Simulation summary

WSiO4 (Pmm2), Pmm2 site ordering, fraction of unlike pairs = 40%; LAK; N(E) within ~0.4 eV of E_F: 0.218 states/eV per atom
C3H9In (P4_2/n), pressurized to 3 GPa; vdW-DF-cx; effective mass of electrons: 0.81 m₀
Ba3Tb2O5Cl2 (I4/mmm), +1.2% (110) biaxial strain; GGA-PBEsol; volume per atom: 20 A^3/atom
Ta3V3In2 (I4mm); r2SCAN+SOC; volume per atom: 17 A^3/atom
ω-Ti, uniaxial strain ε = +0.5% along [0001]; GGA-PBEsol; calculated band gap E_g: 0.0 eV [measured: unstrained Ti (hexagonal): band gap = 0 eV (a metal, no gap)]
LiBrF6 (R-3m); PBE0; calculated minimum direct band gap: 5.410 eV
In3Al2P5 (C2/m); PET-OMat-S (machine-learned potential); lowest zone-center optical phonon frequency (negative if imaginary): 51.81 1/cm
C10H6B2F4N4 (C2/m), at 2 GPa; r2SCAN+D3(BJ) (remark: doubtful); harmonic average of the effective mass of holes over crystal directions: 2.417 m₀
Fe2Co3Pt (P-3m1), +2.4% uniaxial strain along [0001]; EAM (force field); strain energy: 5.866 meV per atom; axial stress under uniaxial loading (tensile positive): 6.575 GPa
Zr2PdAu3Al2 (P3m1); SOGGA; enthalpy of formation: -0.7 eV/atom
NiCdF6 (R-3), uniaxial strain ε = -2% along [0001]; mBJ; calculated band gap E_g: 3.6 eV
MnNb2O6 (P4_2/mnm); GGA-PBEsol; effective mass of electrons: 1.45 m₀
Pd3CoPtNi5 (Pm), +3% biaxial strain in the (001) plane; BEEF-vdW; N(E) within ~0.2 eV of E_F: 1.418 states/eV per atom; DOS spin polarization near E_F: -73.73 %; largest on-site spin moment: 1.918 Bohr magnetons
V5Se2 (I4/mmm); optPBE-vdW; enthalpy of formation: -0.4 eV/atom
PbTe (Pm-3m), pressurized to 3 GPa; r²SCAN; volume per atom: 30 A^3/atom [measured: PbTe (Fm-3m) at ambient pressure: volume = 33.90 Å³/atom (diffraction)]
CoNiCu (P3m1), pressurized to 8 GPa; rMS-RPBEl; volume per atom: 11 A^3/atom
ZnPbO3 (R32), R32 site ordering, fraction of unlike pairs = 57%; MACE-MPA-0 (machine-learned potential); total-energy difference E − E(ordered R3c): 5.003 meV per atom
Mo5Pd (Cmmm); r²SCAN; enthalpy of formation: 0.1 eV/atom
KInCl3 (R-3); GGA-PBEsol; volume per atom: 30 A^3/atom
In2Ga3Al3As8 (P3m1), P3m1 order with 0% unlike pairs; HSE; calculated band gap E_g: 1.1 eV
La2NOCl (P3m1); r²SCAN; compression modulus: 71 GPa
Ir7RhNi2 (P3m1), uniaxial strain ε = -1.5% along [0001]; r²SCAN; strain energy: 3.696 meV per atom; axial stress under uniaxial loading (tensile positive): -6.346 GPa
Sc6As4TeS (C2/m), -1% uniaxial strain along [001]; HSEsol; N(E) within ~0.4 eV of E_F: 0.280 states/eV per atom
Nb2W2S7Se (P3m1), [1-100], [0001] shear strain component = +1.8%; rev-vdW-DF2; N(E) within ~0.4 eV of E_F: 0.383 states/eV per atom; strain energy: 0.216 meV per atom; τ_shear: 0.202 GPa